Calculated properties

Formula; Space group; Case; Method; Remark; Computed E_gap [eV]; lab value
Li2SrNb2O7; I4/mmm; +1% biaxial strain in the (001) plane; GW (G₀W₀@PBE); -; 2.99; -
EuCu2Si2; I4/mmm; under an applied pressure of 8 GPa; rMS-RPBEl; -; 0.00; -
arsenopyrite-type FeAsSe; -; -; GLLB-SC; -; 1.00; band gap = 0.6 eV (arsenopyrite type, ceramic, thermal gap, from data at 600-900 K, resistivity versus temperature)
InAl2N2As; P3m1; on the lattice of InAl2N2P; HSE06 hybrid DFT; -; 0.00; -
WRe2S2Se2Te2; P3m1; -; r2SCAN meta-GGA; -; 0.00; -
K2UF6; P-62m; -; GGA-PBEsol; doubtful: the gap is so narrow that the bands may be crossed or inverted; 0.12; -
CrB3; R-3m; at the lattice parameters of VB3; HSE06 hybrid DFT; -; 0.00; -
Cs2MgCdAg2S4; C222; -; mBJ; -; 3.02; -
Rh3Pt4; Immm; under an applied pressure of 2 GPa; r2SCAN meta-GGA; -; 0.00; -
C4H12F4O2S2Sn2; P-1; under an applied pressure of 3 GPa; HSE06+D3(BJ); -; 4.99; -
MgZnS2; P3m1; -; r2SCAN meta-GGA; -; 3.06; -
NaAlW2O8; P-3m1; -; HSE06 hybrid DFT; -; 6.22; -
Na2YLaO4; P2/m; -; optB88-vdW; -; 3.94; -
NbGaO2; R-3m; -; HSE06 hybrid DFT; -; 0.00; -
Pt2NiAgAl6; P3m1; -; r2SCAN+rVV10; -; 0.00; -
KNaSr2Cl6; R3; -; PBEsol+D3(BJ); -; 5.41; -
C14H24Ge2; C2/m; -; evGW0@r2SCAN; -; 7.71; -
C10H6N2O2; P-1; -; HSE06+D3(BJ); -; 2.69; -
POF; P21; -; MS-B86bl; -; 4.39; -
ScAl2BP4; Imm2; at the lattice parameters of GaAl2BP4; HSE06 hybrid DFT; -; 0.00; -
AgIn5; I4/mcm; at 1 GPa; HSE06 hybrid DFT; -; 0.00; -
Sc2Bi2TeSe; P4mm; -; DFT-LDA; -; 0.00; -
Cu2ZnGeSe4; Pmn21; ε_biax = -0.8% in the (100) plane; r2SCAN meta-GGA; -; 0.24; unstrained Cu2ZnGeSe4 (I-4): band gap = 1.38 eV (powder, diffuse reflectance)
Ga2IBr; C2/m; -; HSE06+D3(BJ); -; 1.18; -
AgBi2S3Cl; P21/m; -; rSCAN; -; 0.88; -
TiTa; Pmmn; -; HISS+SOC; -; 0.00; -
Cd2ZnC10N4O8H14Cl4; P-1; -; DSH; -; 6.34; -
Fe3CoPtNi7; Pmmm; -; BLYP; -; 0.00; -
ZrNiAs; Cmcm; +1.6% biaxial strain in (001), no Poisson relaxation; TASK; -; 0.00; -
α-Fe2O3; R-3c; under an applied pressure of 10 GPa; GGA-PBEsol; -; 0.00; Fe2O3 (hematite, R-3c) at ambient pressure: band gap = 2.2 eV
α-KrF2; I4/mmm; under an applied pressure of 1 GPa; HSE06+D3; -; 5.31; -
Zn4AlGaO7; P63/mmc; ε_biax = -1.5% in the (0001) plane; GLLB-SC; -; 3.02; -